{"compound": "Ga₃AlP₃Sb", "space_group": "#38", "method": "HSE06", "theoretical smallest direct gap [eV]": 0.859}
{"compound": "La2SeO5", "space_group": "Aem2", "system": "at 4 GPa", "method": "HSE06", "theoretical smallest direct gap [eV]": 4.649}
{"compound": "In₃Ga₃AlAs₇", "space_group": "#160", "method": "HSE06", "theoretical smallest direct gap [eV]": 0.731}
{"compound": "VIrSi", "space_group": "#216", "method": "rSCAN", "theoretical smallest direct gap [eV]": 1.223}
{"compound": "SiO2", "space_group": "Cc", "system": "+0.8% biaxial strain in the (010) plane", "method": "PBEsol", "theoretical smallest direct gap [eV]": 5.594, "experiment": "unstrained SiO2 (P42/mnm): optical gap = 8.75 eV (single crystal, 290 K, optical absorption threshold)"}
{"compound": "zincblende CdSe", "space_group": "#216", "system": "under uniaxial strain of +1% in the [110] direction", "method": "r2SCAN+D3(BJ)", "theoretical smallest direct gap [eV]": 0.978, "experiment": "unstrained CdSe (zincblende, F-43m): band gap = 1.7 eV (300 K)"}
{"compound": "Ga3P2As", "space_group": "Imm2", "system": "on the lattice of Al3P2As", "method": "B1WC", "theoretical smallest direct gap [eV]": 2.122}
{"compound": "Rb₂CaThO₄", "space_group": "#10", "system": "biaxial ε∥ = +2.4%, (010) plane", "method": "HSE06", "theoretical smallest direct gap [eV]": 4.544}
{"compound": "NaLiCdTiO4", "space_group": "I-4", "system": "-1.5% biaxial strain in the (001) plane", "method": "PBEsol", "theoretical smallest direct gap [eV]": 3.608}
{"compound": "Be2Zn3S4Se", "space_group": "I-4m2", "system": "+3.6% shear strain between [100] and [001]", "method": "GW (G0W0@r2SCAN)", "theoretical smallest direct gap [eV]": 4.183}
{"compound": "TiGeO₄", "space_group": "#119", "system": "biaxial ε∥ = -3%, (001) plane", "method": "HSE06", "theoretical smallest direct gap [eV]": 4.462, "energy relative to the unstrained cell [meV/atom]": 20.72, "mean in-plane stress, positive in tension [GPa]": -10.23}
{"compound": "InPS₃Se", "space_group": "#1", "system": "uniaxially strained by +3% along [001], zero transverse strain", "method": "HSE06", "theoretical smallest direct gap [eV]": 3.319}